Simulation summary

formula; space group; case; functional; remark; result; experiment
Zn₂Co₂CuO₅; Amm2, No. 38; -; PBEsol; -; average volume per atom 10 Å3/atom; -
CaIn; Pm-3m, No. 221; -; PBEsol; -; average volume per atom 27 Å3/atom; -
MnP-type PdSi; Pnma; -; HSE06; -; K0 167 GPa; -
Ag₂Cr₂SnS₆; C2/m, No. 12; C2/m ordering, 33% unlike pairs; HSE06; -; magnetic moment 0.5 μB/atom; -
Rh₃Co₁₃; Cmm2, No. 35; biaxial ε∥ = +2%, (010) plane; r2SCAN; -; magnetic moment 1.6 μB/atom; -
LaRhAl4Si2; P4/mmm; -; HSE06; -; calculated energy band gap 0.0 eV; -
LiCuSe; P63/mmc; -; HSE06; -; calculated Eg^dir 1.681 eV; -
InS; Pnnm, No. 58; -; HSE06; doubtful; 589 nm extinction coefficient 0.000; -
Ti₃GeO; Pm-3m, No. 221; -; r2SCAN; doubtful; magnetic moment 0.6 μB/atom; -
Sn₅SSe₅Te₄; P3m1, No. 156; -; HSE06+D3(BJ); -; electronic DOS in a window of about ±0.4 eV centered on the Fermi energy 0.149 states/eV per atom; -
MgLa₂VO₆; R-3, No. 148; -; r2SCAN; -; calculated energy band gap 0.6 eV; -
hexagonal La₂O₂S; -; ε_[1-100] = -1%, uniaxial; CHGNet 0.3.0 (machine-learned potential); -; average volume per atom 20 Å3/atom; unstrained La2O2S (P-3m1): volume 19.70 Å³/atom (diffraction)